Simulation summary

formula & space group & system & theory & remark & result & experimental value \\
\hline
ordered Ta$_{0.5}$Nb$_{0.5}$SeTe & P-6m2 & - & PBE & - & density of states within about 0.2 eV of the Fermi level 1.024 states/eV per atom & - \\
SiSn & R-3m & -1% biaxial strain in the (11-20) plane & PBE & without LO-TO splitting & highest zone-center phonon frequency 445 cm-1 & - \\
AlSbO$_3$ & Pm-3m & - & HSE06 & - & calculated band gap 1.96 eV & - \\
ScGaAl2N4 & P-42m & -0.8% biaxial strain in the (001) plane & PBEsol & - & lowest optical phonon at the zone centre (negative if imaginary) 208.0 cm⁻¹; mean electronic relative permittivity 5.697 & - \\
Al$_2$Sc$_3$InN$_6$ & P3m1 & at the lattice parameters of InGa$_3$Al$_2$N$_6$ & r²SCAN & - & calculated smallest direct gap 2.588 eV & - \\
AlW7 & P2/m & - & PET-MAD-S 1.6 (machine-learned potential) & - & formation energy 0.01 eV/atom & - \\
Al$_6$TaTi & C2/m & - & WC & - & density of states within about 0.2 eV of the Fermi level 0.312 states/eV per atom & - \\
ordered Sc$_{0.6}$In$_{0.2}$Al$_{0.2}$N & Cm & +3.6% biaxial strain in (100), no Poisson relaxation & SevenNet-l3i5+D3(BJ) (machine-learned potential) & - & energy relative to the unstrained cell 40.51 meV/atom; mean in-plane stress, positive in tension 15.14 GPa & - \\
Nb3Au & Pm-3n & - & PBE & - & lowest optical phonon at the zone centre (negative if imaginary) 77.15 cm⁻¹ & - \\
NbTa$_2$K$_3$O$_9$ & P4/mmm & ε$_{biax}$ = +1% in the (110) plane & PBEsol & - & strain normal to the (110) plane -0.661 % & - \\
SnSrNCl & R3m & - & PBEsol & - & formation energy -0.97 eV/atom & - \\
In$_4$Au & Ccce & +2% biaxial strain in (010), no Poisson relaxation & PBEsol & - & density of states within about 0.2 eV of the Fermi level 0.388 states/eV per atom; mean in-plane stress, positive in tension 2.282 GPa & - \\
HfZrGe2O8 & I-4 & - & SevenNet-0 (machine-learned potential) & - & shear modulus (Hill average) 79.60 GPa; Young's modulus (Hill average) 211.8 GPa; elastic constant C11 365.5 GPa; elastic constant C12 164.3 GPa; elastic constant C13 134.2 GPa; elastic constant C33 296.4 GPa & - \\
yttrium dialuminide & Fd-3m & at the lattice parameters of CaAl$_2$ & PBEsol & - & density of states within about 0.2 eV of the Fermi level 0.602 states/eV per atom & - \\
NbTiPb$_2$O$_6$ & P4/mmm & - & MACE-MPA-0 (machine-learned potential) & - & volume 13.3 Å³/atom & - \\
ordered Cd$_{0.375}$Zn$_{0.625}$ & Pmm2 & - & PBEsol & - & density of states within about 0.2 eV of the Fermi level 0.266 states/eV per atom & - \\
rhombohedral barium metatitanate & R3m & - & rigid-ion Morse (force field) & doubtful & lowest optical phonon at the zone centre (negative if imaginary) 191.7 cm⁻¹ & - \\
GaAlNP & P3m1 & - & PET-OMat-S (machine-learned potential) & without LO-TO splitting & highest zone-center phonon frequency 644 cm-1 & - \\
Al$_2$PtTi & Fm-3m & - & PBEsol & - & density of states within about 0.2 eV of the Fermi level 0.703 states/eV per atom; mean Fermi velocity 2.751 10⁵ m/s; spin polarisation near the Fermi level 61.66 %; shear modulus (Hill average) 58.82 GPa; Young's modulus (Hill average) 156.4 GPa; elastic constant C11 198.2 GPa & - \\
LiHf$_2$ & I4/mmm & - & PBEsol & - & lowest optical phonon at the zone centre (negative if imaginary) 127.5 cm⁻¹ & - \\
LiPbBi & F-43m & - & MACE-MPA-0 (machine-learned potential) & - & bulk modulus 28 GPa & - \\
CuMnSb & I-4m2 & -1.5% uniaxial strain along [100] & PBEsol & - & lattice constant c 5.990 Å; density 7.502 g/cm³; mean distance to the nearest neighbour 2.579 Å; shortest distance from Cu to its first shell of neighbours 2.579 Å; longest distance from Cu to its first shell of neighbours 2.591 Å; mean transverse strain 0.497 % & - \\
NbSiAs & P4/nmm & - & PBEsol & - & bulk modulus 167 GPa & - \\
CrVAs2 & P-3m1 & - & PBE & - & net magnetic moment 0.81 μB/atom & - \\
FeSnH$_2$ & Cmmm & at the lattice parameters of TiFeH$_2$ & PBE & doubtful & density of states within about 0.2 eV of the Fermi level 0.347 states/eV per atom & - \\
ordered Ta$_{0.25}$Nb$_{0.75}$N & Pmm2 & - & TPSS & doubtful: it includes the strain energy of another functional's geometry & energy relative to the Fmm2 order -0.674 meV/atom & - \\
Co$_3$BN$_3$ & P4/mmm & - & SevenNet-0 (machine-learned potential) & not the ground state & lowest optical phonon at the zone centre (negative if imaginary) -284.3 cm⁻¹ & - \\
Sb$_{16}$Te$_3$ & R-3m & ε$_{biax}$ = +3% in the (0001) plane & PBE+D3(BJ) & - & lattice constant a 4.447 Å; lattice constant c 103.2 Å; density 6.569 g/cm³; mean distance to the nearest neighbour 2.995 Å; shortest distance from Te to its first shell of neighbours 3.046 Å; longest distance from Te to its first shell of neighbours 3.173 Å & unstrained Sb16Te3 (R-3m): a = 4.282, c = 108.702 Å (powder, 90 K, diffraction) \\
TlCsBrF$_2$ & Imm2 & - & PBE & - & volume 29.4 Å³/atom & - \\
ordered Cs$_{0.5}$Na$_{0.5}$PbBr$_3$ & P4/mmm & - & HSE06@PBE & - & calculated smallest direct gap 2.144 eV & - \\
SnCuPd$_2$ & P-6m2 & at the lattice parameters of Au$_2$CuSn & r²SCAN & - & mean distance to the nearest neighbour 2.692 Å; mean distance from the Pd site to its 8 nearest neighbours 2.815 Å & - \\
ReW$_3$Se$_8$ & P-6m2 & uniaxial [11-20] strain of -0.8% & PBE+D3(BJ) & - & lattice constant c 25.52 Å; density 9.666 g/cm³; mean distance to the nearest neighbour 2.529 Å; shortest distance from Se to its first shell of neighbours 2.524 Å; longest distance from Se to its first shell of neighbours 2.536 Å; mean transverse strain 0.128 % & - \\